Calculated properties

trilithium niobate (Li$_{3}$NbO$_{4}$) (Pnma, orthorhombic) | PET-OMat-S+D3(BJ) (machine-learned potential) | lowest q = 0 optical phonon frequency ν$_{opt}$ (minus sign if imaginary): 72.29 cm-1
BiSbTe$_{3}$ (R3m, rhombohedral) | MACE-MPA-0+D3(BJ) (machine-learned potential) | lowest q = 0 optical phonon frequency ν$_{opt}$ (minus sign if imaginary): 48.57 cm-1
AgCd2InS4 (Pmn21) | PET-MAD-S 1.6 (machine-learned potential) | lowest q = 0 optical phonon frequency ν$_{opt}$ (minus sign if imaginary): 29.32 cm-1
low cristobalite (silicon(IV) oxide), +2.25% shear strain between [001] and [100] | DFT (LDA) | lowest q = 0 optical phonon frequency ν$_{opt}$ (minus sign if imaginary): 45.83 cm-1 | average high-frequency dielectric constant: 2.316 | orientationally averaged refractive index in the long-wavelength limit: 1.522; vs experiment: unstrained SiO2 (P43212): electronic permittivity 2.202 (along c); unstrained SiO2 (cristobalite, P41212): refractive index 1.49 (at 589 nm, single listed index)